ordered Sc0.8In0.2N (C2/m) by PBE -> computed Eg^dir 1.356 eV
ordered Hf0.5Zr0.5SiO4 (I-4), under uniaxial strain of -2% in the [001] direction by HSE06 -> computed Eg^dir 6.380 eV
ordered Ga0.5Al0.5Sb0.375As0.625 (Pm) by HSEsol -> computed Eg^dir 0.891 eV
Ge2STe (Pm), +2% biaxial strain in the (001) plane by PBE -> computed Eg^dir 0.436 eV
Ga4PN3 (P-43m) by LAK -> computed Eg^dir 0.456 eV
stishovite (SiO2) (P42/mnm), at 9 GPa by HSE06 -> computed Eg^dir 7.704 eV; vs measured: SiO2 (P42/mnm) at ambient pressure: optical gap = 8.75 eV (single crystal, 290 K, optical absorption threshold)
ordered Ba0.5Sr0.5ZrO3 (Cmmm) by HSE06@PBE -> computed Eg^dir 5.261 eV
hexagonal BN, (0001) plane strained biaxially by -1.5%, remaining dimensions unchanged by rev-vdW-DF2 -> computed Eg^dir 3.652 eV; vs measured: BN (hexagonal (layered), P63/mmc): smallest direct gap = 6.42 eV (film, 300 K, photocurrent excitation spectroscopy)
InAlGa2O6 (Cm) by PBEsol0 -> computed Eg^dir 4.499 eV
AgCuCl2 (silver copper chloride) (P3m1) by r2SCAN -> computed Eg^dir 0.618 eV
ScAlO3 (scandium aluminum oxide) (R3c) by rSCAN -> computed Eg^dir 5.311 eV
HfSiC2 (P63mc) by HSEsol -> computed Eg^dir 1.683 eV
ordered W0.5Mo0.5O3 (Pm) by optB88-vdW -> computed Eg^dir 2.276 eV
HgPdO2 (Pmna), on the lattice of CdPdO2 by HSE06@PBE -> computed Eg^dir 1.251 eV
Cs2AgAsCl6 (Fm-3m), on the lattice of Cs2AgSbCl6 by HSE06 -> computed Eg^dir 3.218 eV
Al4Sb3As (P-43m) by LAK -> computed Eg^dir 1.510 eV
MgAl2SiO6 (P-3m1) by PBEsol+D3(BJ) -> computed Eg^dir 1.507 eV
HfSiO4 (Cmmm) by GW (G₀W₀@PBE) -> computed Eg^dir 3.768 eV
2H-SiC (P63mc), +1.5% biaxial strain in the (10-10) plane by GW (G₀W₀@PBEsol) -> computed Eg^dir 4.913 eV; vs measured: unstrained SiC (cubic, F-43m): smallest direct gap = 6.0 eV (300 K)
rutile SnO2 (P42/mnm), +2% biaxial strain in the (001) plane by GW (G₀W₀@PBE) -> computed Eg^dir 1.649 eV; vs measured: unstrained SnO2 (P42/mnm): band gap = 3.5 eV (approximate)
ordered In0.5Al0.5P (P3m1) by GW (G₀W₀@PBE) -> computed Eg^dir 2.360 eV; vs measured: In0.5Al0.5P (alloy, F-43m): smallest direct gap = 2.69 eV (film, 5 K)
BaTiO3 (Amm2) by PBEsol -> computed Eg^dir 2.253 eV; vs measured: BaTiO3 (P4mm): smallest direct gap = 3.05 eV (298 K, optical absorption)
ZrHfO4 (C2) by HSE03 -> computed Eg^dir 5.783 eV
PbZnSeTe (P3m1) by HSE06 -> computed Eg^dir 2.138 eV